crystal  space group  case  functional  remark  result  observed
ordered Cd0.5Hg0.5Se0.25Te0.75  R3m  In incorporated on the Hg sublattice (In_{Hg}) (next to 4 Te), 1 out of 8  r2SCAN  -  substitution energy E_sub -0.31 eV  -
3R-MoTe2  -  -  LDA  -  formation energy per atom -0.21 eV per atom  MoTe2 (P21/m): formation enthalpy = -84 kJ/mol (powder, 298.15 K, quoted from O'Hare and Hope)
Ag3Zn2  R-3m  Hg substituting for Zn, 1 in 14  PBEsol  -  density of states within about 0.4 eV of the Fermi energy 0.279 states/eV per atom  -
ScZnInO4  R3m  neutral Zn-on-In antisite (Zn_{In}), supercell of 28 atoms  PBEsol  -  mean outward NN displacement Δr around the defect -0.032 Å; maximum atomic displacement in the host lattice 0.068 Å  -
fcc Yb (001)  -  5.4 Å thick  r2SCAN  doubtful  work function Φ 2.41 eV  Yb (Fm-3m): work function = 2.5 eV (thermionic)
Hf2ZrS4Te2  -  neutral Hf vacancy in a sheet, 36-atom cell  PBEsol  -  IP 5.66 eV  -
ordered SrSe0.25S0.75  Pm-3m  -  r2SCAN  -  orientationally averaged effective hole mass (harmonic average) 0.527 m0; mixing enthalpy with respect to Fm-3m SrSe and Fm-3m SrS 10.95 meV per atom  -
VSiC2  P3m1  (11-20) surface, 6.2 Å film  LDA  -  computed VBM–CBM gap 0.00 eV  -
HfZrO4  P21  (001) surface, 10.5 Å film  PBEsol  -  E_surf 2.62 J/m²  -
zinc-blende GaAs  F-43m  (110) surface, 18.3 Å film  PBE  -  computed smallest direct gap 0.657 eV  bulk GaAs (F-43m): band gap = 1.42 eV (298 K, direct)
TiRuNiAl (110)  P4mm  6.4 Å thick  PBE  -  work function Φ 4.68 eV  -
NaLaAg2Zn2 (010)  Cm  7.0 Å thick  PBE  -  work function Φ 2.93 eV  -
L10 PdPt (101)  P4/mmm  11.2 Å thick  PBE  -  density of states within about 0.2 eV of the Fermi energy 1.937 states/eV per atom  -
cubic BaSnO3  Pm-3m  neutral Li at an interstitial site (Li_{i}), vs. pure elements, 35 atoms/cell  PBEsol  -  ΔEf 0.27 eV  -
PdNb2O3S3  Cm  sheet, N = 2 layers  r2SCAN  doubtful  work function Φ 5.50 eV  -
GeSe  -  Al incorporated on the Ge sublattice (Al_{Ge}) in a sheet, in-plane biaxial strain ε = +0.75%, substitution fraction 1/16  PBE  -  work function Φ 4.59 eV  -